Compound	Symmetry	Case	Functional	Remark	Result	observed
TiTaAl2	P3m1	-2.4% biaxial strain in the (0001) plane	DFT (PBE)	doubtful: the average over energy may be far from the value at the Fermi level itself, and can even change the other way	density of states within about 0.4 eV of the Fermi energy 0.843 states/eV per atom	-
LuGa2AlS6	R3	-	WC	-	calculated E_g (direct) 1.215 eV	-
Pb3HfSn2O9	Cmmm	-	MACE-MPA-0 (machine-learned potential)	-	lowest zone-center optical phonon frequency (negative if imaginary) -126.9 1/cm	-
NiTiO3	R3c	-	r2SCAN meta-GGA	-	maximum atom-resolved spin moment 1.599 μ_B	NiTiO3 (trigonal, R-3): ordered moment = 2.2 μB (for Ni, 4.2 K)
SnSi6Ge7	R3m	ε_[0001] = +2%, uniaxial	DFT (PBEsol)	-	volume 22.5 Å^3/atom	-
Ga3AsSb2	I-4m2	+1.5% (001) biaxial strain	DFT (PBEsol)	doubtful	strain energy 2.938 meV per atom	-
Ru2GeSi	P2_1	-	DFT (PBEsol)	-	volume 13.5 Å^3/atom	-
TaSiCSn	P3m1	-	r2SCAN meta-GGA	-	calculated bandgap 0.00 eV	-
Sn3GeSe4	Imma	-	mBJ	-	conduction-band effective mass 0.17 m₀	-
SnWS2Se2	P3m1	-	rVV10	-	incompressibility 42 GPa	-
2H-SnS2	P-3m1	+1.6% biaxial strain in the (0001) plane, other dimensions held	B3LYP	-	calculated E_g (direct) 2.563 eV	unstrained SnS2 (CdI2 type, P-3m1): smallest direct gap = 2.88 eV (single crystal, forbidden direct transitions, optical absorption)
Sn3MgO4	-	free-standing 2D crystal, in-plane strain: -0.75%, biaxial	PBE+D3(BJ)	doubtful	E_vac − E_CBM 2.05 eV	-
SrNbAsO6	P312	-	MACE-MPA-0 (machine-learned potential)	-	volume 14.1 Å^3/atom	-
hexagonal CdS	-	-	DFT (PBEsol)	doubtful	static dielectric constant 9.6	static permittivity = 9.1
Al4AsSb3	Cm	-0.75% (010) biaxial strain	PBE0	-	calculated E_g (direct) 2.100 eV	-
TiSiO4	P6_3	-	DFT (PBE)	-	calculated bandgap 4.11 eV	-
InGa5P3As3	P3m1	P = 3 GPa	GFN1-xTB (tight binding)	-	volume 22.5 Å^3/atom	-
In5N2P3	Cm	-3% (11-20) biaxial strain	r2SCAN meta-GGA	-	length of lattice vector a 6.572 Å; unit-cell parameter b 4.016 Å; lattice parameter c 15.86 Å; density ρ 5.569 g/cc; ⟨d_NN⟩ 2.291 Å; minimum first-shell distance around P 2.448 Å	-
CoNiSn2	Pnnm	-	PET-OMat-S (machine-learned potential)	-	Hill shear modulus 44.23 GPa; polycrystalline Young's modulus (Hill) 117.2 GPa; VRH Poisson's ratio 0.325; polycrystalline P-wave velocity 4.483 km s⁻¹; speed of sound (shear waves, polycrystal) 2.281 km s⁻¹; θ_D^el 294.0 K	-
FePd3B4	Pm	-	PET-OMat-S (machine-learned potential)	-	incompressibility 195 GPa	-
B2 ZnY	Pm-3m	-	DFT (PBE)	-	density ρ 5.593 g/cc; ⟨d_NN⟩ 3.099 Å; length of lattice vector a 3.578 Å; mean Zn-site bond distance (CN = 8) 3.099 Å	a = 3.577 Å
Al6P5N	P31m	-	DFT (PBEsol)	-	incompressibility 99 GPa	-
Ga3Al3Sb3Bi2As	Cm	P = 6 GPa	DFT (PBE)	-	longest Al–neighbour distance in the first coordination sphere 2.678 Å; volume strain ε_V -9.972 %	-
AgCuAl	I4mm	P = 16 GPa	r2SCAN meta-GGA	-	volume 13.0 Å^3/atom	-
Ti3Ru2Al3	Pmm2	-	DFT (PBE)	-	volume 15.1 Å^3/atom	-
B2 TiFe	-	P = 8 GPa	LAK	-	volume 12.9 Å^3/atom	TiFe (Pm-3m) at ambient pressure: volume = 13.18 Å³/atom (diffraction)
Sr4Bi2O	I4/mmm	-	MACE-MPA-0 (machine-learned potential)	without LO-TO splitting	ω_max(Γ) 242 1/cm	-
SrTi2GeO6	P4/mmm	-	DFT (PBEsol)	-	incompressibility 191 GPa	-
ferroelectric LiTaO3	R3c	-	DFT (PBEsol)	-	lowest zone-center optical phonon frequency (negative if imaginary) 138.1 1/cm	-
Si3C	R3m	-	Tersoff (force field)	-	volume 14.4 Å^3/atom	-
zinc-blende GaP	F-43m	-	DFT (PBE)	-	volume 20.9 Å^3/atom	volume = 20.24 Å³/atom (diffraction)
Rb3As5O9	P31m	-	SevenNet-l3i5 (machine-learned potential)	-	lowest zone-center optical phonon frequency (negative if imaginary) 42.00 1/cm	-